DFT results

compound	space group	case	method	remark	top zone-centre optical mode [cm-1]	observed
ordered Ge0.25Si0.75	P-4m2, no. 115	+3% biaxial strain in the (100) plane	PBEsol	without LO-TO splitting	469	Ge0.25Si0.75 (diamond-type random alloy, Fd-3m): highest zone-centre phonon 502 cm⁻¹ (film, 300 K, Raman scattering)